First-principles data

CeCo3B2 [P6/mmm] by DFT-r2SCAN => maximum local magnetic moment 0.73 μB, magnetization 0.00 T, Fermi-level spin polarization magnitude 40 %, lowest energy among non-FM spin configurations, referenced to FM -24 meV per magnetic atom
FeB [Cmcm] by DFT-r2SCAN => maximum local magnetic moment 2.00 μB, magnetization 1.39 T, Fermi-level spin polarization magnitude 48 %, lowest energy among non-FM spin configurations, referenced to FM 41 meV per magnetic atom [expt.: FeB (FeB type, Pnma): saturation moment per atom 0.56 μB (bulk magnetic measurements); FeB (Pnma): ordered moment 1.1 μB (for Fe, 4 K, magnetisation)]
MnIn14TcO24 [P-1] by DFT-r2SCAN (remark: the magnetic order is undecided) => maximum local magnetic moment 4.19 μB, magnetization 0.04 T, lowest energy among non-FM spin configurations, referenced to FM -4 meV per magnetic atom
η-carbide-type Ti4Ir2O by DFT-r2SCAN (remark: the magnetic order is undecided) => maximum local magnetic moment 0.11 μB, magnetization 0.08 T, Fermi-level spin polarization magnitude 26 %, lowest energy among non-FM spin configurations, referenced to FM 1.6 meV per magnetic atom
Heusler Co2TiAl by DFT-r2SCAN => maximum local magnetic moment 1.11 μB, magnetization 0.00 T, Fermi-level spin polarization magnitude 0.00 %, lowest energy among non-FM spin configurations, referenced to FM -23 meV per magnetic atom [expt.: ordered moment 0.35 μB (for Co), saturation moment per atom 0.175 μB (L2_1)]
MnSiTe3 [C2/m, #12] by DFT-r2SCAN => maximum local magnetic moment 4.18 μB, magnetization 0.31 T, Fermi-level spin polarization magnitude 100 %, lowest energy among non-FM spin configurations, referenced to FM 37 meV per magnetic atom
Ba2Nd2Fe4O11 [Cmmm] by r2SCAN+U (remark: 4f moments left out) => maximum local magnetic moment 3.84 μB, magnetization 0.00 T, lowest energy among non-FM spin configurations, referenced to FM -294 meV per magnetic atom
Nb2CoAl3 [Pmna, #53] by DFT-r2SCAN => maximum local magnetic moment 0.96 μB, magnetization 0.00 T, Fermi-level spin polarization magnitude 0.00 %, lowest energy among non-FM spin configurations, referenced to FM -10 meV per magnetic atom
V9Mn8Fe2 [I4/mmm, #139] by DFT-r2SCAN => maximum local magnetic moment 2.68 μB, magnetization 0.23 T, Fermi-level spin polarization magnitude 2 %
CuMg4O5 [C2/m] by r2SCAN+U => maximum local magnetic moment 0.65 μB, magnetization 0.00 T, lowest energy among non-FM spin configurations, referenced to FM -80 meV per magnetic atom
Mo2CoAs3 [P63/mmc] by DFT-r2SCAN (remark: the magnetic order is undecided) => maximum local magnetic moment 0.22 μB, magnetization 0.00 T, Fermi-level spin polarization magnitude 0.00 %, lowest energy among non-FM spin configurations, referenced to FM -1 meV per magnetic atom
CuCd2ZnS4 [I-42m, #121] by r2SCANh (remark: the magnetic order is undecided) => maximum local magnetic moment 0.49 μB, magnetization 0.00 T
ScFeP [Pnma] by DFT-r2SCAN => maximum local magnetic moment 2.44 μB, magnetization 0.54 T, Fermi-level spin polarization magnitude 69 %, lowest energy among non-FM spin configurations, referenced to FM 48 meV per magnetic atom
kusachiite (Bi2CuO4) by DFT-HSE06 => maximum local magnetic moment 0.71 μB, magnetization 0.00 T, lowest energy among non-FM spin configurations, referenced to FM -4 meV per magnetic atom [expt.: ordered moment 0.85 μB (for Cu, by neutron diffraction)]
MnTa15O41 [C2, #5] by DFT-r2SCAN (remark: the magnetic order is undecided) => maximum local magnetic moment 0.09 μB, magnetization 0.00 T, lowest energy among non-FM spin configurations, referenced to FM 3 meV per magnetic atom
MnAl7Nb8O31F [Cm, #8] by DFT-r2SCAN (remark: the magnetic order is undecided) => maximum local magnetic moment 3.98 μB, magnetization 0.10 T, lowest energy among non-FM spin configurations, referenced to FM 0.0 meV per magnetic atom
Mn8Ga2Al7Sn [P4/nmm, #129] by DFT-r2SCAN => maximum local magnetic moment 3.38 μB, lowest energy among non-FM spin configurations, referenced to FM -55 meV per magnetic atom
Ca2Mo3O8 [P-1, #2] by r2SCAN+U+rVV10 => maximum local magnetic moment 1.08 μB, magnetization 0.13 T
NaSr2CoN3 [P21/m, #11] by DFT-r2SCAN => maximum local magnetic moment 1.60 μB, magnetization 0.00 T, lowest energy among non-FM spin configurations, referenced to FM -21 meV per magnetic atom
Mn3FeCo4Sb2 [I4/mmm, #139] by DFT-r2SCAN (remark: the magnetic order is undecided) => maximum local magnetic moment 3.79 μB, magnetization 0.00 T, Fermi-level spin polarization magnitude 0.00 %, lowest energy among non-FM spin configurations, referenced to FM -3 meV per magnetic atom
LiCa3RuO6 [R-3c, #167] by DFT-r2SCAN => maximum local magnetic moment 1.54 μB, magnetization 0.00 T, lowest energy among non-FM spin configurations, referenced to FM -38 meV per magnetic atom
Li2Mn2Al3 [I4/mmm, #139] by DFT-r2SCAN => maximum local magnetic moment 3.20 μB, magnetization 0.00 T, Fermi-level spin polarization magnitude 0.00 %, lowest energy among non-FM spin configurations, referenced to FM -33 meV per magnetic atom
CdSc22TcSe24S24 [P1, #1] by DFT-r2SCAN (remark: the magnetic order is undecided) => maximum local magnetic moment 1.95 μB, magnetization 0.02 T, lowest energy among non-FM spin configurations, referenced to FM 0.0 meV per magnetic atom
CuF2 [Cmc21, #36] by HSE06+D3 => maximum local magnetic moment 0.81 μB, magnetization 0.00 T, lowest energy among non-FM spin configurations, referenced to FM -6 meV per magnetic atom [expt.: CuF2 (P21/c): ordered moment 0.75 μB (for Cu, at 1.9 K, by neutron diffraction, on a powder)]
Li2Ca6YMg2Co4MnSi8O32 [P1] by DFT-r2SCAN (remark: the magnetic order is undecided) => maximum local magnetic moment 3.44 μB, magnetization 0.00 T, lowest energy among non-FM spin configurations, referenced to FM -3.1 meV per magnetic atom
LiCoV4O8 [R3m] by DFT-r2SCAN => maximum local magnetic moment 2.37 μB, magnetization 0.00 T, Fermi-level spin polarization magnitude 91 %, lowest energy among non-FM spin configurations, referenced to FM -60 meV per magnetic atom
Mn3Al2Te6 [P-31c, #163] by DFT-r2SCAN (remark: the magnetic order is undecided) => maximum local magnetic moment 4.37 μB, magnetization 0.48 T, Fermi-level spin polarization magnitude 99 %, lowest energy among non-FM spin configurations, referenced to FM 0.0 meV per magnetic atom
NiFe2(PO4)2 [P21/c, #14] by r2SCAN+U (remark: the magnetic order is undecided) => maximum local magnetic moment 3.45 μB, magnetization 0.16 T, lowest energy among non-FM spin configurations, referenced to FM -10 meV per magnetic atom
Nb4VBi2 [I4/mmm, #139] by DFT-r2SCAN => maximum local magnetic moment 1.28 μB, magnetization 0.00 T, Fermi-level spin polarization magnitude 0.00 %, lowest energy among non-FM spin configurations, referenced to FM -35 meV per magnetic atom
Yb2Pd6Si [R-3m, #166] by DFT (LDA) (remark: the magnetic order is undecided) => maximum local magnetic moment 0.24 μB, magnetization 0.04 T, Fermi-level spin polarization magnitude 79 %, lowest energy among non-FM spin configurations, referenced to FM 0.0 meV per magnetic atom
Mn3Rh4PdAgIn3 [I-4m2, #119] by DFT-r2SCAN (remark: the magnetic order is undecided) => maximum local magnetic moment 4.09 μB, magnetization 0.00 T, Fermi-level spin polarization magnitude 0.00 %, lowest energy among non-FM spin configurations, referenced to FM -1 meV per magnetic atom
TiFe14Co26Ni4Cu2Ga16Ge [Pm, #6] by DFT-r2SCAN (remark: the magnetic order is undecided) => maximum local magnetic moment 3.08 μB, magnetization 1.17 T, Fermi-level spin polarization magnitude 10 %, lowest energy among non-FM spin configurations, referenced to FM -1 meV per magnetic atom